Calculated properties

| Formula | Space group | Case | Method | Atomic volume [Å³/atom] | experiment |
|---|---|---|---|---|---|
| Sc2YLaO6 | P4/mmm | - | MACE-MPA-0 (machine-learned potential) | 13.2 | - |
| Ni3CoSi8 | Pm-3m | +1% biaxial strain parallel to (001) | SevenNet-0 (machine-learned potential) | 13.3 | - |
| Ba2LaRuO6 | C2/m | - | MACE-MPA-0 (machine-learned potential) | 16.1 | Ba2LaRuO6 (P-1): volume = 15.59 Å³/atom (diffraction) |
| ZrAl2BaO6 | I-42m | - | SevenNet-l3i5 (machine-learned potential) | 11.0 | - |